{"compound": "GeSiO₄", "space_group": "P2₁/c", "system": "(010) surface plane, 4.4 Å thick film", "method": "DFT (PBEsol)", "computed energy band gap [eV]": 2.96}
{"compound": "Hg4SnGeSe8", "space_group": "C2", "system": "neutral Ge-on-Se antisite (site 1 of 4), 28-atom cell", "method": "DFT (PBEsol)", "computed largest gap near E_F [eV]": 0.294, "computed HOMO-LUMO gap [eV]": 0.294}
{"compound": "Ga₂NAs", "space_group": "P3m1", "system": "(112̄0) surface plane, 3.6 Å thick film", "method": "PBE+D3(BJ)", "electron affinity χ [eV]": 3.22}
{"compound": "Pt₄SiGe", "space_group": "Cmmm", "system": "neutral Pt-on-Si antisite (Pt_Si), 24-site supercell, all Δμ = 0 relative to the elemental phases", "method": "PET-OMat-S (machine-learned potential)", "E_f [eV]": 2.77}
{"compound": "Heusler Co₂MnSi", "space_group": "Fm3̄m", "method": "DFT-LDA", "remark": "doubtful: the average over energy may be far from the value at the Fermi level itself, and can even change the other way", "electronic density of states near the Fermi level (within about 0.2 eV) [states/eV per atom]": 0.421, "spin polarization near the Fermi level [%]": 41.02}
{"compound": "rock-salt NiO", "method": "DFT (r2SCAN)", "remark": "not the ground state; doubtful", "volume per atom [Å³/atom]": 9.2, "lab value": "volume = 9.11 Å³/atom (diffraction)"}
{"compound": "YSc₃B₈", "space_group": "P6/mmm", "method": "MACE-MPA-0 (machine-learned potential)", "Voigt–Reuss–Hill shear modulus [GPa]": 165.8, "Young's modulus (Voigt–Reuss–Hill average) [GPa]": 393.6, "elastic constant C11 [GPa]": 461.0, "elastic constant C12 [GPa]": 66.42, "elastic constant C13 [GPa]": 113.1, "elastic constant C33 [GPa]": 378.2}
{"compound": "TiNbGe₄", "space_group": "F222", "system": "(110) surface plane, 8.7 Å thick film", "method": "DFT (PBE)", "WF [eV]": 4.07}
{"compound": "Ba₂SrPbO", "space_group": "P4/mmm", "method": "MACE-MPA-0 (machine-learned potential)", "Voigt–Reuss–Hill shear modulus [GPa]": 23.81, "Young's modulus (Voigt–Reuss–Hill average) [GPa]": 58.96, "max. Γ phonon freq. (computed cell) [cm-1]": 152.9, "ν_VRH": 0.238, "longitudinal sound velocity v_l (polycrystalline) [km s⁻¹]": 3.385, "S-wave velocity of the polycrystalline material [km s⁻¹]": 1.984}
{"compound": "Ba₂MnSnO₆", "space_group": "P3̄m1", "method": "hybrid DFT (HSE06)", "maximum local spin moment [μB]": 3.050}
{"compound": "WMoSe4", "space_group": "C2/m", "system": "sheet, 2 layers", "method": "r²SCAN+D3(BJ)", "ionization energy [eV]": 5.25}
{"compound": "TaWS3Te", "space_group": "P3m1", "system": "neutral S interstitial, 24-atom cell", "method": "r²SCAN+rVV10", "electronic density of states near the Fermi level (within about 0.4 eV) [states/eV per atom]": 0.521}
{"compound": "InSbSeTe₂", "space_group": "R3m", "system": "2D sheet, 2-layer", "method": "revPBE+D3(BJ)", "ionization energy [eV]": 5.13}
{"compound": "Ga2AlBi3", "space_group": "P3m1", "method": "PBE+D3(BJ)", "remark": "doubtful", "electronic density of states near the Fermi level (within about 0.4 eV) [states/eV per atom]": 0.088}
{"compound": "Ta", "space_group": "Im-3m", "system": "(110) surface, 18.8 Å film", "method": "DFT (PBE)", "WF [eV]": 4.74, "lab value": "work function = 4.8 eV (single crystal, (110) face, linear temperature fit extrapolated to 0 K, thermionic emission)"}
{"compound": "In₆As₅Sb", "space_group": "Pm", "system": "Si dopant on an As site (Si_As) (site 4 of 5), 1 out of 10", "method": "PET-MAD-S 1.6 (machine-learned potential)", "substitution energy E_sub [eV]": 1.49}
{"compound": "KFe₂As₂", "space_group": "I4/mmm", "system": "(101) surface plane, 7.2 Å thick film", "method": "SevenNet-l3i5 (machine-learned potential)", "E_surf [J/m²]": 0.79}
{"compound": "FeB-type TiSi", "space_group": "Pnma", "system": "(010) surface plane, 9.1 Å thick film", "method": "DFT (PBE)", "WF [eV]": 3.87}
{"compound": "KInS₂", "space_group": "R3̄m", "system": "neutral In-on-K antisite (In_K), supercell of 28 atoms", "method": "DFT (r2SCAN)", "mean radial displacement of the defect's first coordination shell (positive outward) [angstrom]": -0.008, "displacement d_max of the most displaced host atom [angstrom]": 0.032}
{"compound": "InGaAl₂P₄", "space_group": "P3m1", "system": "(112̄0) surface plane, 3.9 Å thick film", "method": "DFT (PBEsol)", "E_surf [J/m²]": 0.66}
{"compound": "Ge₃Sn", "space_group": "P3m1", "system": "(112̄0) surface plane, 4.2 Å film with H-terminated surfaces", "method": "PET-OMat-S (machine-learned potential)", "excess energy per unit surface area vs. the bulk and free H₂ molecules [J/m²]": 0.257}
{"compound": "NaZnAs", "space_group": "P4/nmm", "system": "neutral Na-on-As antisite (Na_As), +2.25% biaxial (001) strain, 24-atom supercell, elemental reference states", "method": "PET-OMat-S (machine-learned potential)", "E_f [eV]": 2.66}
{"compound": "HfNF", "space_group": "F-43m", "method": "DFT (PBEsol)", "a [angstrom]": 5.126}
{"compound": "Pb₂SnSe₃", "space_group": "P2/m", "method": "vdW-DF-C09", "computed HOMO-LUMO gap [eV]": 0.000}
{"compound": "wurtzite AlP", "space_group": "P63mc", "system": "(10-10) surface, 13.4 Å film", "method": "DFT (PBEsol)", "computed energy band gap [eV]": 1.65, "lab value": "bulk AlP (zincblende, F-43m): band gap = 2.45 eV (298 K, indirect)"}
{"compound": "ZnGeN2", "space_group": "R3m", "system": "(11-20) surface, 6.4 Å film", "method": "PET-OMat-S+D3(BJ) (machine-learned potential)", "E_surf [J/m²]": 1.52}
{"compound": "InGa₃Al₄P₆As₂", "space_group": "Cm", "method": "DFT (PBEsol)", "computed energy band gap [eV]": 1.24}
{"compound": "SnSb", "space_group": "I4̄m2", "system": "(100) surface plane, 6.0 Å thick film", "method": "DFT (PBEsol)", "E_surf [J/m²]": 0.34}
{"compound": "delta-H₄NBr", "system": "(110) surface plane, 8.4 Å thick film", "method": "PBE+D3", "E_surf [J/m²]": 0.31}
{"compound": "Sc₂InGaO₆", "space_group": "R3", "method": "DFT (r2SCAN)", "computed energy band gap [eV]": 3.92}
{"compound": "HfZrS₂Te₂", "space_group": "Pm", "system": "neutral interstitial H atom (Hᵢ), supercell of 24 atoms", "method": "rev-vdW-DF2", "electronic density of states near the Fermi level (within about 0.4 eV) [states/eV per atom]": 0.315}
{"compound": "Hf₂SnSiO₈", "space_group": "I4̄m2", "system": "neutral Hf monovacancy (V_Hf) (4-fold site), supercell of 48 atoms", "method": "DFT (PBE)", "mean radial displacement of the defect's first coordination shell (positive outward) [angstrom]": -0.126, "displacement d_max of the most displaced host atom [angstrom]": 0.384}